Calculated properties

GaNiFe2 inverse Heusler alloy; HSE06; net moment 1.44 μB/atom; vs expt.: saturation moment per atom = 1.222 μB (inverse Heusler, Hg2CuTi type, SQUID magnetometry)
Al2Sc6N [Fm-3m, #225]; r2SCAN; energy of formation -0.77 eV/atom
Mo9NbTa2 [Immm, #71]; LDA (remark: doubtful: it includes the strain energy of another functional's geometry); energy of mixing from NbMo3 and TaMo3 in the Fm-3m structure -0.258 meV/atom
Ga3ZnY3Ge2 [P31m, #157], V_Ge (q = 0) center, 27-atom cell, chemical potentials of the pure elements; PBEsol; defect formation energy 1.69 eV
(10-10) delafossite PdRhO2 surface, 3.5 Å thick film; HSE06; density of states within about 0.2 eV of the Fermi level 0.573 states/eV per atom
Ru4CuCo2Pt [P4mm, #99]; SevenNet-l3i5 (machine-learned potential); volume 13.0 Å³/atom
SnPtU [P-62m, #189]; r2SCAN; net moment 0.98 μB/atom
Bi2Se3O10 [C2/c, #15], Au_Se center (4-fold site), sublattice concentration 1/6; LDA (remark: doubtful: it includes the strain energy of another functional's geometry); substitution energy 6.30 eV
(1 1 0) FeHfScMg surface [P4mm, #99], 6.5 Å thick film; HSE12+SOC; computed band gap 0.00 eV
(1 0 0) GaPtNb6 surface [I4/mmm, #139], 11.9 Å thick film; r²SCAN+SOC; density of states within about 0.2 eV of the Fermi level 0.960 states/eV per atom
Au3SrGe [C2/m, #12], V_Sr (q = 0) center, 30-atom cell, chemical potentials of the pure elements; HSE06 (remark: doubtful: it includes the strain energy of another functional's geometry); defect formation energy 3.07 eV
(11-20) Ni4Pt3 surface [R-3m, #166], 4.0 Å thick film; PBEsol; net moment 0.67 μB/atom
xifengite (Fe5Si3), Sb_Fe center (15-fold site), sublattice concentration 1/20; vdW-DF2 (remark: doubtful: it includes the strain energy of another functional's geometry); substitution energy 3.83 eV
Ga4NP2Sb [Pmm2, #25], V_Ga (q = 0) center (next to 4 P), 32-atom cell, chemical potentials of the pure elements; r2SCAN; defect formation energy 3.11 eV
Ti5MoCo4 [P4/mmm], neutral Ti vacancy (site 2 of 3), 40-atom cell; r²SCAN+rVV10; density of states within about 0.4 eV of the Fermi level 0.945 states/eV per atom
ZrSrO3 [Pnma, #62], Bi_Sr center, sublattice concentration 1/8; PBEsol; net spin moment of the cell 1 μB
AuCo2Zr2 [P4/mbm, #127]; r2SCAN; volume 16.0 Å³/atom
CuAu2 [I4/mmm, #139], Ga_Au center, sublattice concentration 1/18; r2SCAN; lattice constant a 2.917 Å; lattice constant c 10.90 Å; mean distance from the doped site to its 12 nearest neighbours 2.797 Å; change in volume per atom -0.575 %
EuFCl [P4/nmm, #129]; PBEsol; volume 18.6 Å³/atom
(0 0 1) Sn2GeSi surface [P21/m, #11], H-passivated thin film, t = 20.9 Å; HSE12s; computed band gap 0.84 eV
La2AlSi [Amm2], (010) surface, 6.7 Å film; r2SCAN; work function 3.21 eV
(1 1 0) ScYN2 surface [I41/amd, #141], 9.9 Å thick film; AM05; ionization energy 2.78 eV
Pb5Se3Te2 [Immm, #71]; r2SCAN; lattice constant a 4.465 Å; lattice constant b 6.341 Å; lattice constant c 22.35 Å
AlTi2N MAX phase; LDA; density of states within about 0.2 eV of the Fermi level 0.462 states/eV per atom